Computed values

We ran BEEF-vdW on CuAu2AgIn intermetallic in P3m1 and found that its E_f is 0.00 eV per atom.

We ran DFT-PBEsol on PdCu2Al intermetallic in F-43m and found that its ρ_0λ averaged over transport directions is 7.050 10⁻¹⁶ Ω m².

We ran MACE-MPA-0 (machine-learned potential) on the sodium tin hydride NaSnH in P21/m (remark: without LO-TO splitting) and found that its top zone-centre optical mode is 1285 cm^-1.

When TiMnAu4 intermetallic in C2/m is calculated with PBEsol+SOC, the magnetization M is 0.72 Bohr magnetons per atom.

When the scandium hafnium nitride ScHfN in P-6m2 is calculated with SevenNet-l3i5 (machine-learned potential), the E_f is -1.18 eV per atom.

When Sn3NO4F3 in R3 is calculated with DFT-PBEsol (remark: without LO-TO splitting), the top zone-centre optical mode is 1329 cm^-1.

When Rb2VCl3F in Immm (+2.4% uniaxial strain along [001]) is calculated with DFT-PBEsol (remark: not the ground state), the lowest ω_opt(Γ) (< 0 if imaginary) is 46.26 cm^-1.

We ran DFT (r2SCAN) on Fr2Na3I3Cl2 in Cm and found that its E_f is -1.82 eV per atom.

When Sc3Sb2S in P-3m1 is calculated with DFT-PBEsol, the average DOS within approximately ±0.2 eV of the Fermi level is 0.349 states/eV per atom, the polycrystalline shear modulus in the Voigt-Reuss-Hill approximation is 45.83 GPa, the Hill-averaged Young's modulus is 115.7 GPa, the single-crystal elastic constant C11 is 131.3 GPa, the single-crystal elastic constant C12 is 43.29 GPa and the single-crystal elastic constant C13 is 63.78 GPa.

We ran DFT-PBEsol on the vanadium gallium oxide V3GaO8 in Cm (uniaxial strain ε = -3.6% along [010]) and found that its lowest ω_opt(Γ) (< 0 if imaginary) is 123.6 cm^-1.

We ran DFT (r2SCAN) on AgInRuH6 in P312 and found that its theoretical E_gap is 0.91 eV.

When TaRuAl in I4mm is calculated with DFT (LDA), the average DOS within approximately ±0.2 eV of the Fermi level is 0.457 states/eV per atom and the average Fermi velocity is 3.175 10⁵ m/s.

We ran hybrid DFT (HSE06) on YNbO4 in P2/c and found that its theoretical E_gap is 5.05 eV. As measured, YNbO4 (monoclinic fergusonite, C2/c) has a band gap of 4.56 eV (powder, 300 K, diffuse reflectance).

When sodium azide in I4/mcm is calculated with DFT (LDA), the CBM effective mass is 0.93 m_e.

We ran PET-OMat-S (machine-learned potential) on MnFe2Al intermetallic in Fm-3m (remark: not the ground state; without LO-TO splitting) and found that its top zone-centre optical mode is 369 cm^-1.

We ran SevenNet-0 (machine-learned potential) on ordered Sn0.125Ge0.75Si0.125 in I-4 (remark: without LO-TO splitting) and found that its top zone-centre optical mode is 300 cm^-1.